When CdSeO3 (P213) is calculated with hybrid DFT (HSE06), the theoretical least direct gap is 4.63 eV.
When LiNi7 (Fm-3m, #225) is calculated with DFT (r2SCAN), the energy of formation is 0.00 eV/atom.
We ran r2SCANh on barium tellurite (P21/m, #11) and found that its theoretical band gap is 3.86 eV. Experimentally, it has a band gap of 3.7 eV (powder, diffuse reflectance).
We ran r2SCAN+D4 on SbBO3 (Cc, #9) and found that its density is 3.84 g/cm³.
When rubidium beryllium phosphate (Pna21, #33) is calculated with PBE0, the energy of formation is -2.60 eV/atom.
We ran DFT (PBE) on edgarite (FeNb3S6) (P6322, #182) and found that its density is 5.23 g/cm³, its energy above competing phases is -15 meV/atom, its cohesive energy is 5.47 eV/atom and its states at Fermi level is 0.11 per eV per atom. When it is measured, the density is 4.99 g/cm³ (X-ray).
We ran DFT (r2SCAN) on ZrCoAl2 (Cmcm, #63) and found that its volume is 15.6 Å³/atom.
We ran hybrid DFT (HSE06) on beta-potassium carbonate and found that its theoretical least direct gap is 5.79 eV.
When silver plumbite (C2/c, #15) is calculated with DFT (r2SCAN), the density is 8.54 g/cm³, the energy above competing phases is -11 meV/atom and the cohesive energy is 3.48 eV/atom.
We ran DFT (r2SCAN) on CaMn2O4 (Fdd2, #43) and found that its net moment is 0.00 μB/atom.
When Cs2Pd2TeSe4 (Fmmm, #69) is calculated with DFT (r2SCAN), the volume is 31.9 Å³/atom.
We ran DD-r2SCANH with spin-orbit coupling on RhPSe (P213, #198) and found that its theoretical band gap is 1.64 eV.
When MnCu2Be (Fm-3m, #225) is calculated with DFT (r2SCAN), the volume is 11.5 Å³/atom.
We ran r2SCAN+D4 with independent particles and HSE06's gap, where absorption reaches 1 per μm on tetraphosphorus pentasulfide (P21/m, #11) (gap: HSE06, wavelength: 589, thickness: 500) and found that its photon energy at which absorption reaches 1 per μm is 3.22 eV.
We ran DFT (r2SCAN) on TlRu(PO4)2 (R-3, #148) and found that its largest atomic moment is 1.49 μB, its magnetisation is 0.00 T and its lead of parallel spins over the best other order is -26 meV per magnetic atom.
We ran r2SCAN+rVV10 on MoH2S2 (P-6m2, #187) and found that its net moment is 0.00 μB/atom.